Computed values

| compound | space group | system | theory | remark | result | experimental value |
|---|---|---|---|---|---|---|
| Cu5Mn | Cmmm, orthorhombic | - | HSE06 | - | electronic density of states near the Fermi level (within about 0.2 eV) 0.267 states/eV per atom; spin polarization near the Fermi level -6.39 %; largest atomic spin magnetic moment 4.378 μ_B | - |
| AlIn2N4Y | Pmm2, orthorhombic | - | r²SCAN | - | volume 14.6 Å³ per atom | - |
| IrMo4Pt3 | Amm2, orthorhombic | - | vdW-DF-cx | - | electronic density of states near the Fermi level (within about 0.2 eV) 0.617 states/eV per atom | - |
| GeNbNi | P63mc, hexagonal | at the lattice parameters of ZrNiGe | r2SCAN+rVV10 | - | electronic density of states near the Fermi level (within about 0.2 eV) 0.604 states/eV per atom | - |
| BaHf2O6Sr | Imm2, orthorhombic | - | HISS | - | theoretical band gap Eg 6.33 eV | - |
| Al3AsP2 | C222, orthorhombic | - | PBEsol | without LO-TO splitting | maximum zone-center phonon frequency (no LO-TO splitting) 436 cm^-1 | - |
| InPt5Si | P4/mmm, tetragonal | - | PBEsol | - | ab-plane electron-phonon resistivity at 300 K 16.14 micro-ohm cm; ρc (phonon-limited, 300 K) 19.79 micro-ohm cm; electron-phonon coupling constant λ 0.298; electron MFP at 300 K 9.547 nm | - |
| AlBaGa2Zn | I-4m2, tetragonal | uniaxial strain ∥ [001]: -1% | HSE06 | without LO-TO splitting | maximum zone-center phonon frequency (no LO-TO splitting) 252 cm^-1 | - |
| NbVW2Zr2 | C2/m, monoclinic | - | r2SCAN+SOC | - | electronic density of states near the Fermi level (within about 0.4 eV) 1.104 states/eV per atom | - |
| AsCa2LiO | P4/mmm, tetragonal | - | rMS-RPBEl | - | directional harmonic mean hole mass ⟨1/mh*⟩⁻¹ 0.214 m0 | - |
| CdIn2GeSb4 | I-42m | - | B1WC | - | volume 32.3 Å³ per atom | - |
| Cd2O6PY | R-3, rhombohedral | - | SevenNet-0 (machine-learned potential) | - | formation energy -1.95 eV/atom | - |
| SiZn4 | Im-3m, cubic | at the lattice parameters of Au4Si | PBEsol | - | electronic density of states near the Fermi level (within about 0.2 eV) 0.329 states/eV per atom | - |
| HgMgO2 | R-3m, rhombohedral | uniaxial strain ∥ [1-100]: -1% | HSE06 | - | theoretical Eg^dir 3.690 eV; strain energy 0.629 meV per atom; applied uniaxial stress (σ > 0 for tension) -1.319 GPa | - |
| NaRhTe2 | R-3m, rhombohedral | - | r²SCAN | - | volume 25.4 Å³ per atom | - |
| A15 V3Ge | Pm-3n | -1.5% uniaxial strain along [001] | HSE06 | without LO-TO splitting | maximum zone-center phonon frequency (no LO-TO splitting) 299 cm^-1 | - |
| tetragonal BaO2 | I4/mmm | -1.5% uniaxial strain along [110] | r²SCAN | - | volume 16.5 Å³ per atom | unstrained BaO2 (I4/mmm): volume 16.33 Å³/atom (diffraction) |
| Ta3W2Zr | P4/mmm, tetragonal | - | vdW-DF3-opt1 | - | lowest zone-center optical phonon frequency (negative if imaginary) 61.31 cm^-1 | - |
| La2Zn2PSbO2 | P4mm | +3% uniaxial strain along [100] | r²SCAN | - | volume 20.1 Å³ per atom | - |
| CsK2O8P2Sc | P-3m1, trigonal | - | LDA | - | theoretical Eg^dir 4.231 eV | - |
| Hf2N2Zr | R-3m, rhombohedral | - | r²SCAN | - | formation energy -1.62 eV/atom | - |
| HfN4Ti3 | Pmm2, orthorhombic | - | r²SCAN | - | electronic density of states near the Fermi level (within about 0.2 eV) 0.334 states/eV per atom | - |
| CuMoPt | I4mm, tetragonal | - | PET-OMAD-S (machine-learned potential) | - | bulk modulus K 222 GPa | - |
| ClH2LuS2 | P21/m, monoclinic | - | HSE06 | - | density ρ 4.068 g/cm^3; average nearest-neighbor distance 1.801 Å; lattice parameter a 7.668 Å; lattice parameter b 3.794 Å; unit-cell parameter c 7.972 Å; conventional unit cell angle β 103.2 degrees | - |